Simulation summary

* TiNiGe<sub>2</sub> (Pmn2<sub>1</sub>, orthorhombic): GGA-PBEsol volume 14.3 Å3/atom
* Mg<sub>3</sub>ICl<sub>5</sub> (P31m, trigonal): PET-OMAD-S+D3(BJ) (machine-learned potential) volume 23.3 Å3/atom
* PtPd<sub>3</sub>Ni<sub>2</sub>Si<sub>3</sub> (Amm2, orthorhombic): GGA-PBEsol volume 13.0 Å3/atom
* CaBi2 (Cmcm): GGA-PBE volume 32.0 Å3/atom [expt.: volume 30.82 Å³/atom (diffraction)]
* Fe<sub>3</sub>Pt<sub>6</sub>Ni<sub>2</sub>Ag (C2/m, monoclinic): r²SCAN volume 14.1 Å3/atom
* NaYbS2 (R-3m): GGA-PBEsol volume 21.3 Å3/atom [expt.: volume 21.68 Å³/atom (293 K, diffraction)]
* SnSi3 (Fmm2): PET-MAD-S 1.6 (machine-learned potential) volume 24.8 Å3/atom
* Nb<sub>4</sub>P<sub>4</sub>Se<sub>3</sub>S (C2, monoclinic): SevenNet-0 (machine-learned potential) volume 17.9 Å3/atom
* Sc<sub>4</sub>AlN<sub>5</sub> (C2/m, monoclinic): DFT-LDA volume 10.4 Å3/atom
* ZrTi2V2N5 (Immm): AM05 volume 9.6 Å3/atom
* PbCaZr<sub>2</sub>O<sub>6</sub> (I-42m, tetragonal): AM05 volume 13.5 Å3/atom
* NbAsP (C2/m): GGA-PBE volume 17.3 Å3/atom
* GeSn<sub>7</sub> (P-43m, cubic): GGA-PBEsol volume 33.2 Å3/atom
* YP<sub>2</sub> (Pnma, orthorhombic): GGA-PBEsol volume 18.3 Å3/atom
* SiGeO<sub>4</sub> (F-43m, cubic): SevenNet-0 (machine-learned potential) volume 19.1 Å3/atom
* CoFe (R-3m, rhombohedral): PET-OMat-S (machine-learned potential) volume 11.3 Å3/atom [expt.: CoFe (Pm-3m): volume 11.66 Å³/atom (diffraction)]